Computed values

Formula, Space group, Theory, Result, experiment
Sr2NiAs2, C2/m, HSE06, theoretical energy gap 0.00 eV, -
CdVO3, Pnma, r2SCAN+U, average volume per atom 13.4 Å3/atom, volume 13.39 Å³/atom (diffraction)
Ag5Au6Ge, Immm, r²SCAN, perceptual lightness L* 88; CIELAB a* -1; b* value 14; chroma C* 14, -
La2Cu3ZnAl4, P-4m2, r²SCAN, ρλ product along the least favorable axis 21.2 ×10⁻¹⁶ Ω m², -
Na3CoF7, Cm, r2SCAN+U, mean atomic spin moment of cobalt including its induced spin density 1 μB, -
HfTaCo, Ima2, r²SCAN, width of the hyperbolic frequency range 0.00 eV; average interband contribution to Im(ε) in the 800–2500 nm range 58, -
Cs2LiYbI6, Fm-3m, r2SCAN+rVV10, dNN(Li–I) 2.92 angstrom; dNN(Yb–I) 2.98 angstrom; dNN(Cs–I) 4.18 angstrom, -
HfCu2Zn2, Pmmn, r²SCAN, theoretical electronic band gap Eg with SOC included 0.00 eV, -
Cs2ScGaSe4, Fddd, r2SCAN+rVV10, convex hull distance ΔE_hull 71 meV/atom; cohesive energy per atom 3.91 eV/atom; density ρ 4.12 g/cm^3, -
C8H18BrLiN2O4, Fdd2, r2SCAN+rVV10, dNN(N–H) 1.05 angstrom; dNN(C–H) 1.09 angstrom; dNN(C–O) 1.25 angstrom; dNN(Li–O) 1.90 angstrom; dNN(H–Br) 2.60 angstrom, -
Ti2NbIr, P42/mmc, r²SCAN, asymptotic Curie temperature 142 K, -
Y3Rh8Sn, R3m, r²SCAN, width of the hyperbolic frequency range 0.00 eV; average interband contribution to Im(ε) in the 800–2500 nm range 60, -
LiAcO(TeO3), P21/m, r²SCAN, average volume per atom 15.5 Å3/atom, -
K2LiReO4, I-4, r²SCAN, ab-plane effective electron mass 6.3 mₑ; electron effective mass along c 9.3 mₑ, -
YZn3, Cmcm, r²SCAN, width of the hyperbolic frequency range 0.00 eV; average interband contribution to Im(ε) in the 800–2500 nm range 46, -
RuRh2Zn, P4/mmm, r²SCAN, "plasma frequency ωp 5.83 eV; rms Fermi velocity ⟨v_F²⟩^(1/2) 5.60 ×10⁵ m/s; ρ·λ 8.56 ×10⁻¹⁶ Ω m²; ħω_p,min 4.60 eV; maximum Drude plasma frequency 6.35 eV; ρλ along the most favorable axis 7.34 ×10⁻¹⁶ Ω m²", -
MgHf2Ga2, P4/mbm, r²SCAN, density of states at the Fermi level 0.33 per eV per atom, -
Cs2U3PuO12, R-3m, r2SCAN+U, average volume per atom 19.7 Å3/atom, -
Na3Sc3ZrSe8, R-3m, r2SCAN shifted to the HSE06 gap, zero-frequency electronic refractive index 2.59; electronic contribution to the dielectric constant 6.70; index of refraction at 589 nm 2.98; birefringence Δn at long wavelengths 0.295; birefringence at 589 nm 0.573; optical absorption edge at 1 μm⁻¹ (direct transitions only) 2.01 eV, -
La3Rh7Au2, R-3m, r²SCAN, real part of the dielectric function at 633 nm -7.7; ε2 at 633 nm 23, -
Au4InBi, Cmcm, r²SCAN, magnitude of CQ(Bi) 99.8 MHz; highest Bi NQR frequency 16.6 MHz, -
YRu2Si2, I4/mmm, r²SCAN, Vzz at the Y nucleus -9.42 ×10²¹ V/m²; Y-site field-gradient asymmetry parameter 0.00; Vzz at the Ru nucleus 6.22 ×10²¹ V/m²; Ru-site field-gradient asymmetry parameter 0.00; magnitude of CQ(Ru) 69.2 MHz; highest Ru NQR frequency 20.8 MHz, -
K2BiNpS4, P2/m, r2SCAN+rVV10, energy separation to the next valence band of the same spin 0.04 eV, -
InCrF4, C2/m, r2SCAN+U+rVV10, net magnetic moment μ 0.50 Bohr magnetons per atom, -
NiV2F12, P-1, r2SCAN+U+rVV10, single-crystal elastic constant C44 20.9 GPa; single-crystal elastic constant C55 20.3 GPa; single-crystal elastic constant C66 21.4 GPa; single-crystal elastic constant C14 -4.1 GPa; single-crystal elastic constant C15 -2.9 GPa; single-crystal elastic constant C16 -0.9 GPa, -
RbTlSiS3, C2/m, r2SCAN+rVV10 shifted to the HSE06 gap, optical absorption edge at 1 μm⁻¹ (direct transitions only) 3.55 eV; theoretical offset of the absorption onset above the band gap 0.43 eV; optical absorption edge at 10 μm⁻¹ (direct transitions only) 3.81 eV; absorption coefficient at 589 nm from direct transitions 0.00 per μm; ideal PCE at 0.5 μm absorber thickness (direct transitions only) 0.9 %, -
Y3HfAl8, P3m1, r²SCAN, "plasma frequency ωp 3.21 eV; rms Fermi velocity ⟨v_F²⟩^(1/2) 4.06 ×10⁵ m/s; ρ·λ 20.9 ×10⁻¹⁶ Ω m²; ħω_p,min 2.70 eV; maximum Drude plasma frequency 3.44 eV; ρλ along the most favorable axis 17.7 ×10⁻¹⁶ Ω m²", -
FrBiO2, C2/c, r2SCAN+rVV10, Vzz at the O nucleus 8.25 ×10²¹ V/m²; O-site field-gradient asymmetry parameter 0.42; magnitude of CQ(O) 5.11 MHz; highest O NQR frequency 1.48 MHz, -
Ti3SnB, Pm-3m, r²SCAN, unscreened Drude plasma frequency ħω_p 2.78 eV; lowest bulk plasmon energy 17.61 eV; solar absorptance at zero transmittance 51 %; T_lum (film thickness 10 nm) 23 %; average interband contribution to Im(ε) in the 800–2500 nm range 22, -
Y4Al2P, C2/m, r²SCAN, net magnetic moment μ 0.21 Bohr magnetons per atom, -
TiNbGaN, P-6m2, r²SCAN, density of states at the Fermi level 0.57 per eV per atom, -
Ca2Pd3As5, Ibam, r²SCAN, optical absorption per unit volume of a small spherical particle in water between 400 and 700 nm 18 μm²/μm³; optical absorption per unit volume of a small spherical particle in water between 700 and 1350 nm 5.4 μm²/μm³, -